Calculated properties

PBEsol gives zinc gallium selenide in Ama2 (+1% biaxial (001) strain at constant perpendicular cell length) a mean NN distance of 2.412 Å, a min. Se–1NN distance of 2.371 Å and a longest Se–neighbour distance in the first coordination sphere of 2.494 Å. When BaS (Fm-3m) is measured, the volume is 32.58 Å³/atom (diffraction). PBEsol gives barium sulfide in P6<sub>3</sub>/mmc (starting from the NiAs-type structure) a volume per atom of 32.0 Å³ per atom. PBE predicts that Ti<sub>6</sub>CN<sub>5</sub> in C2/m (+3% isotropic strain within the (001) plane) has a lattice parameter along the a axis of 9.818 Å, a cell length b of 4.384 Å, a c of 5.961 Å, a volumetric mass density of 5.060 g/cm3, a mean NN distance of 2.115 Å and a min. N–1NN distance of 2.116 Å. MS2 predicts that LiAg3Pd2H4 in Amm2 (-1% uniaxial strain along [100]) has a density of states within about 0.2 eV of the Fermi energy of 0.127 states/eV per atom. PET-OMAD-S (machine-learned potential) gives ScAlN2 in P4/mmm an E<sub>form</sub> of -1.57 eV atom⁻¹. SCAN gives LuVO<sub>3</sub> in Pm-3m a density of states within about 0.2 eV of the Fermi energy of 0.579 states/eV per atom. Experimentally, unstrained LaAlO3 (R-3c) has a band gap of 5.6 eV (single crystal, optical measurement). RPBE+D3 predicts that cubic LaAlO3 in Pm-3m (+2% biaxial strain in the (111) plane) has a calculated direct band gap of 3.518 eV. PBE+D3(BJ) predicts that Re4S5Se3 in Pm has a volume per atom of 18.1 Å³ per atom. PBEsol predicts that GeSiS2Se2 in C2 has a bulk elastic modulus of 23 GPa. PBEsol gives Mg<sub>4</sub>VN<sub>4</sub> in P-43m (+2.4% biaxial (001) strain at constant perpendicular cell length) a mean NN distance of 2.077 Å, a min. N–1NN distance of 2.026 Å and a longest N–neighbour distance in the first coordination sphere of 2.177 Å. WC gives Zr<sub>2</sub>GeO<sub>6</sub> in I4/mmm a density of states within about 0.2 eV of the Fermi energy of 0.057 states/eV per atom. PBE+D3(BJ) predicts that HfZrSnS<sub>6</sub> in P3m1 (+2% isotropic strain within the (0001) plane) has a hole eff. mass (directional harmonic avg.) of 0.650 m₀, a strain energy of 8.058 meV per atom and a mean in-plane stress (negative in compression) of 2.961 GPa. PET-MAD-S 1.6 (machine-learned potential) gives SrPd<sub>2</sub>As<sub>2</sub> in I4/mmm (at 4 GPa) a frequency of the lowest Γ-point optical mode (negative values denote imaginary frequencies) of 37.78 cm⁻¹. PET-OMat-S (machine-learned potential) predicts that L12 Cu<sub>3</sub>Ag in Pm-3m has a bulk elastic modulus of 123 GPa. r2SCAN predicts that CuPt-ordered In<sub>2</sub>AsSb in R3m has a C<sub>44</sub> of 21.80 GPa, a polycrystalline Poisson's ratio ν (Hill average) of 0.284, a H<sub>V</sub> (empirical estimate) of 3.714 GPa, a longitudinal acoustic velocity (polycrystalline average) of 3.833 km s⁻¹, a shear sound speed (polycrystalline) of 2.104 km s⁻¹ and a Debye temperature from elastic constants of 220.3 K. optB88-vdW gives NaNbO<sub>2</sub> in P6<sub>3</sub>/mmc a bulk elastic modulus of 154 GPa. Experiment gives GaN (P63mc) a volume of 11.52 Å³/atom (diffraction). revPBE+D3 gives zinc-blende gallium nitride in F-43m a volume per atom of 11.9 Å³ per atom. r2SCAN+rVV10 gives MgHgS<sub>2</sub> in R3m a m<sub>e</sub>* of 0.12 m₀. LDA predicts that a sheet of AgBiPCl (remark: doubtful) has a work function of 4.09 eV. PET-OMat-S (machine-learned potential) gives iron(II) oxide in Fm-3m (shear strain of +1.12% between the [110] and [001] directions) a strain energy of 0.175 meV per atom and a stress in shear of 0.508 GPa. PBE+U predicts that CsMnPtF<sub>5</sub> in Imma has a lattice parameter along the a axis of 6.890 Å, a cell length b of 7.798 Å and a c of 10.88 Å. HSEsol gives Sr<sub>3</sub>HfTi<sub>2</sub>O<sub>9</sub> in P4/mmm a calculated direct band gap of 3.505 eV. HSEsol predicts that Sc<sub>2</sub>AgCuCl<sub>8</sub> in P-4 has a calculated direct band gap of 4.035 eV. In the lab, V3Sn (P63/mmc) at ambient pressure shows a volume of 15.99 Å³/atom (diffraction). PBEsol predicts that D019 V<sub>3</sub>Sn in P6<sub>3</sub>/mmc (at 2 GPa) has a volume per atom of 14.8 Å³ per atom.